We ran rSCAN on La2NiZnO6 (R-3) and found that its calculated smallest direct gap is 1.411 eV.
We ran r2SCANh on Ac2SiI2 (P-3m1) (under biaxial strain of +2% in the (0001) plane) and found that its calculated smallest direct gap is 1.071 eV.
We ran LAK on CoPdO3 (R3c) and found that its density of states within about 0.2 eV of the Fermi level is 0.611 states/eV per atom.
When ScGa3C3 (P6_3/mmc) is calculated with DFT (r2SCAN), the lattice constant a is 3.368 Å, the lattice constant c is 17.20 Å, the density is 5.702 g/cm³ and the mean distance to the nearest neighbour is 2.087 Å.
We ran AM05 on Mg3ZnO4 (Pmmm) (under biaxial strain of +2% in the (100) plane) and found that its volume is 9.8 Å³/atom.
When HfFeAs (P-62m) is calculated with hybrid DFT (HSE06) (remark: not the ground state; doubtful), the energy of formation is -0.65 eV/atom.
We ran DFT (r2SCAN) on ilmenite CdSnO3 (R-3) (+2.4% uniaxial strain along [1-100], other dimensions held) (remark: doubtful) and found that its hole mass (harmonic mean over directions) is 3.023 m_e.
When Ni4BSi (P4/mmm) is calculated with DFT (r2SCAN), the volume is 10.7 Å³/atom.
We ran r2SCAN+rVV10 on CSe2 (carbon diselenide) (Cmce) and found that its energy of formation is 0.68 eV/atom.
We ran PET-OMat-S (machine-learned potential) on Pt3AuPd2Cu6 (I4mm) (under biaxial strain of +1.5% in the (100) plane) and found that its volume is 14.1 Å³/atom.
We ran SG4 on Bi2Se3 (bismuth(III) selenide) (R-3m) (P = 2 GPa) and found that its density of states within about 0.2 eV of the Fermi level is 0.294 states/eV per atom.
When MnP-type zirconium monotelluride (P = 1 GPa) is calculated with DFT (PBEsol), the volume is 23.5 Å³/atom. When ZrTe (Pnma) at ambient pressure is measured, the volume is 24.20 Å³/atom (293 K, diffraction).
We ran DFT (PBEsol) on Co2Pt2Ni (Imm2) and found that its longest distance from Ni to its first shell of neighbours is 2.942 Å.
We ran WC on NbMo2S4 (C2/m) and found that its density of states within about 0.2 eV of the Fermi level is 0.438 states/eV per atom.
We ran Stillinger-Weber (force field) on CdHg3Zn4Se8 (P3m1) (under biaxial strain of +0.8% in the (10-10) plane) and found that its volume is 25.5 Å³/atom.
When CsZn4As3 (P4/mmm) is calculated with DFT (PBEsol), the energy of formation is -0.26 eV/atom.